Ag2GeO4Pb in I222, orthorhombic by mBEEF -> volume 15.2 Å³/atom
Ga2Sb2Se3Te3 in Imm2 by PET-MAD-S 1.6 (machine-learned potential) (remark: doubtful: it relaxed to a cell whose proportions differ from the given one's by over 8%) -> volume 27.0 Å³/atom
CdRb2Sb2Sr in P-4m2, tetragonal by r2SCAN+D4+SOC -> volume 38.7 Å³/atom
Mo2N2SiTi in P4mm, tetragonal by TM -> volume 11.9 Å³/atom
C6Mo2Si3Ti in P3m1, trigonal by r2SCAN -> volume 11.7 Å³/atom
FNbO3Tl2 in I4mm, tetragonal, -0.5% [100] uniaxial strain by PET-OMat-S (machine-learned potential) -> volume 17.8 Å³/atom
C6CsCu3K2 in C2/m, monoclinic by MACE-MPA-0 (machine-learned potential) -> volume 24.4 Å³/atom
As4Ga3In4P3 in R3m, rhombohedral by HSE06 -> volume 25.0 Å³/atom
Mg2AgGaTe3Se in Cm, Cm order with 67% unlike pairs by HSE06 -> volume 30.5 Å³/atom
Ge3PbSiSn in Cm, monoclinic, Cm ordering, 71% unlike pairs by PBEsol (remark: doubtful: it relaxed to a cell whose proportions differ from the given one's by over 8%) -> volume 26.8 Å³/atom
TaMo3 in Immm by HSE06 -> volume 16.0 Å³/atom
Ag2LiSe4Ta in I-4, tetragonal, -1.5% [100] uniaxial strain by SG4 -> volume 25.1 Å³/atom
CoSi in C2/m by PBEsol -> volume 11.5 Å³/atom
Hg3MgSe2Te2 in Cmm2, orthorhombic by LDA -> volume 30.0 Å³/atom
C42H24N16O2 in P-1, triclinic by r2SCAN+D3(BJ) -> volume 10.5 Å³/atom [lab value: volume 10.69 Å³/atom (200 K, diffraction)]
CFe7InN in P4/nmm, tetragonal by MACE-MPA-0 (machine-learned potential) -> volume 11.2 Å³/atom